First-principles data

At the GGA-PBEsol level, a ferroelectric TaLiO3(11-20) slab (space group R3c, rhombohedral) (film 5.2 angstroms in thickness) shows an ionization energy of 6.31 eV.
According to GGA-PBE, the (11-20) surface of delafossite CuYO2 (space group R-3m) (3.5 Å film) has an ionization energy of 4.90 eV.
According to HSE06@PBE, the (11-20) surface of Sr2OS (space group R-3m) (5.9 Å film) has an ionization energy of 4.66 eV.
According to r²SCAN, a BAlAsSb(11-20) slab (space group R3m, rhombohedral) (film 7.7 angstroms in thickness) has an ionization energy of 5.17 eV.
According to rev-vdW-DF2, a freestanding sheet of orthorhombic SnSe (space group Pnma, orthorhombic) (number of layers: 4) has an ionization energy of 4.54 eV. Experiment gives SnSe (orthorhombic (GeS-type, Pnma)) an ionisation energy of 4.92 eV ((100) face, XPS secondary cut-off).
At the r2SCAN+D4 level, an α-MgH2(001) slab (film 4.5 angstroms in thickness) shows an ionization energy of 5.25 eV.
According to GGA-PBEsol, the (100) surface of Li2VAlO4 (space group Pmmn) (8.1 Å film) has an ionization energy of 2.54 eV.
According to GGA-PBE, the (010) surface of In2AlPAs2 (space group Cm) (6.3 Å film) has an ionization energy of 5.20 eV.
At the DFT-LDA level, an alpha-cristobalite SiO2(001) slab (space group P41212, tetragonal) (film 5.3 angstroms in thickness) shows an ionization energy of 8.29 eV. Experimentally, SiO2 (amorphous) has an ionisation energy of 9.4 eV.
According to r²SCAN, a NbN(110) slab (space group I41md, tetragonal) (film 9.3 angstroms in thickness) has an ionization energy of 2.96 eV.
At the HSE06@PBE level, the (11-20) surface of GaAlN2 (space group P3m1) (6.3 Å film) shows an ionization energy of 6.73 eV.
At the HSE06@PBE level, a ferroelectric orthorhombic ZrO2(100) slab (film 10.5 angstroms in thickness) shows an ionization energy of 8.53 eV.